crystal; space group; lab value; functional; result
CaLiSb; Pnma, orthorhombic; -; HSE06; calculated direct gap Eg^dir 1.23 eV
H3B7O9; R3, rhombohedral; -; PBE; calculated direct gap Eg^dir 5.75 eV
Li5Be2Cd3P5; C2; -; HSE06; calculated direct gap Eg^dir 2.39 eV
Sn4Ni15Li8O27; P1, triclinic; -; r2SCAN+U; calculated direct gap Eg^dir 2.38 eV
rubidium aluminum sulfate; P-3m1, trigonal; -; HSE06; calculated direct gap Eg^dir 7.68 eV
BaXeF8; I-4, tetragonal; -; HSE06; calculated direct gap Eg^dir 5.15 eV
HgTh2N2S2; C2/m; -; HSE06; calculated direct gap Eg^dir 2.71 eV
AgYSrSe3; Cmcm, orthorhombic; -; HSEsol; "calculated direct gap Eg^dir 2.32 eV; mass density 5.82 g cm⁻³; formation energy ΔEcp relative to the most competing phases 7 meV/atom"
aluminum monoxycarbide; Pna2_1, orthorhombic; -; HSE06; calculated direct gap Eg^dir 4.42 eV
AuCs2O2Br; Cmcm, orthorhombic; -; HSE06; calculated direct gap Eg^dir 3.56 eV
Yb8Li2O9; P-31m, trigonal; -; HSE06; calculated direct gap Eg^dir 1.02 eV
Bi2Te2Se; R-3m; band gap = 0.28 eV (kawazulite, rhombohedral tetradymite-type, 295 K, infrared transmission), band gap = 0.3 eV (n-type), density = 7.5 g/cm³ (kawazulite); HSE06+D3; "calculated direct gap Eg^dir 0.38 eV; calculated SOC-corrected band gap 0.35 eV; mass density 8.18 g cm⁻³; formation energy ΔEcp relative to the most competing phases -12 meV/atom"